First-principles data

Formula & Symmetry & System & Functional & Remark & Volume [Å³/atom] & expt. \\
\hline
rhombohedral Mo$_3$W$_2$ & R$\bar{3}$m & at 5 GPa & rSCAN & - & 15.9 & - \\
FeCoZnSi & F-43m & at 6 GPa & SCAN & - & 11.3 & - \\
monoclinic Nb$_3$TaTi$_2$N$_6$ & Cm & under biaxial strain of +2.4% in the (100) plane & PBE & - & 10.8 & - \\
gamma′-Fe$_4$C & - & - & PET-OMat-S (machine-learned potential) & - & 10.6 & - \\
orthorhombic GeSiO$_4$ & Cmmm & -2% strain applied along the [100] axis & PBE & - & 8.7 & - \\
orthorhombic Re$_3$B & Cmcm & - & LDA & - & 12.1 & volume 12.21 Å³/atom (diffraction) \\
spinel tritin tetranitride & Fd$\bar{3}$m & - & PET-OMat-S (machine-learned potential) & - & 13.6 & - \\
orthorhombic MoNb$_5$N$_6$ & Amm2 & - & PBE & - & 10.6 & - \\
orthorhombic IrRuO$_4$ & Cmmm & under biaxial strain of -1.6% in the (010) plane & r2SCAN & - & 10.3 & - \\
tetragonal SbTe$_4$ & P4/mcc & - & PET-OMAD-S (machine-learned potential) & - & 30.9 & - \\
tetragonal thallium tetrafluoroaluminate & I4/mcm & - & PBEsol & - & 13.7 & volume 14.11 Å³/atom (diffraction) \\
Cd5ZnS5Se & P2 & -1.5% uniaxial strain along [001] & Stillinger-Weber (force field) & - & 24.2 & - \\
orthorhombic VSi & Amm2 & - & r2SCAN & - & 12.9 & - \\
monoclinic PtZrS$_2$Se$_2$ & C2/m & under biaxial strain of +0.5% in the (100) plane & PBE+D3(BJ) & - & 21.0 & - \\
tetragonal Al$_2$CoRu & P4/mmm & at 6 GPa & r2SCAN & - & 12.0 & - \\
Na2YTe2F & Cmmm & - & PET-MAD-S 1.6 (machine-learned potential) & - & 28.5 & - \\
ZnK₆Se₄ & #186 & external pressure of 0.5 GPa & PBE & - & 32.6 & - \\
cubic manganese gallium nitride & Pm$\bar{3}$m & FM state & LDA & - & 10.1 & Mn3GaN (Pm-3m): volume 11.85 Å³/atom (diffraction) \\
orthorhombic PdCoGeSi & Pmn2$_1$ & - & PBEsol & - & 13.6 & - \\
orthorhombic AuSr$_2$P & Cmcm & - & r2SCAN & - & 31.4 & - \\
TaWCN & Pmm2 & - & PBEsol & - & 10.5 & - \\
trigonal Cr$_5$Te$_8$ & P$\bar{3}$m1 & at 2 GPa & PBE & - & 24.4 & - \\
parkerite-type Bi$_2$Pd$_3$Se$_2$ & - & under biaxial strain of +1% in the (010) plane & PBE & - & 23.2 & - \\
monoclinic VTaO$_5$ & P2$_1$/m & at 6 GPa & PET-OMat-S (machine-learned potential) & - & 12.8 & VTaO5 (Pnma) at ambient pressure: volume 16.19 Å³/atom (diffraction) \\
monoclinic Al$_2$CuAg & Cm & - & SevenNet-0 (machine-learned potential) & - & 15.2 & - \\
orthorhombic SnNb$_3$S$_8$ & Imm2 & - & r²SCAN+D3(BJ)-ATM & - & 20.7 & - \\
tetragonal Ni$_4$Y$_3$LaSi$_4$ & P4mm & - & PBE & - & 18.4 & - \\
orthorhombic TiZrBa$_2$O$_6$ & Amm2 & - & rigid-ion Morse (force field) & doubtful & 13.9 & - \\
rhombohedral GaV$_3$Ta$_3$Ge & R3 & at 10 GPa & PET-MAD-S 1.6 (machine-learned potential) & - & 14.5 & - \\
Mn3CuF8 & P2/m & - & SevenNet-l3i5 (machine-learned potential) & - & 13.1 & - \\
tetragonal MoW$_3$O$_{12}$ & P4/mmm & under biaxial strain of +1% in the (001) plane & PBEsol & - & 14.0 & - \\
W6Mo & Fmmm & -1% biaxial strain in the (010) plane & PET-OMat-S (machine-learned potential) & - & 15.9 & - \\